Computed values

| crystal | symmetry | case | theory | result | lab value |
|---|---|---|---|---|---|
| TiIrGe | Pnma | - | anisotropic Eliashberg theory in PBEsol | critical temperature within the anisotropic Migdal–Eliashberg formalism 6.0 K | superconducting temperature = 2.24 K (roughly, by resistivity, susceptibility and heat capacity, on a polycrystal) |
| hexagonal LaZnGa intermetallic | P6₃/mmc | - | DFT-r2SCAN | cell volume per atom 23 Å³ per atom | - |
| monoclinic rubidium strontium bismuth oxide RbSr₂BiO₅ | P2₁/c | - | DFT-HSE06 | calculated direct gap E_g^dir 3.04 eV | - |
| hexagonal Ca₅CuPb₃ intermetallic | P6₃/mcm | (101̄1)-oriented surface | DFT-r2SCAN | surface energy γ 0.7 J m-2 | - |
| tetragonal ordered Mg₀.₅Cd₀.₅SiP₂ | I4̄ | - | HSE06 with spin-orbit coupling where it matters, at 300 K | HSE06 hole DOS mass 0.58 m0 | - |
| SrNb5Se8 | C2/m | - | G0W0 from r²SCAN | reduction in band dispersion at E_F by G₀W₀ corrections to r²SCAN -2 %; occupied quasiparticle bandwidth from one-shot GW on r2SCAN 7.06 eV; Z(E_F) from r2SCAN-based G0W0 0.671 | - |
| tetragonal TaAu₃ intermetallic | I4/mmm | - | DFT-r2SCAN | cell volume per atom 17 Å³ per atom | - |
| orthorhombic scandium niobium carbide ScNb₃C₄ | Cmmm | - | DFT-r2SCAN | rms group velocity of electrons at the Fermi energy 6.33 10⁵ m/s; plasma energy along the a direction 5.26 eV; ω_p (E ∥ b) 5.27 eV; ħω_p,c 4.84 eV | - |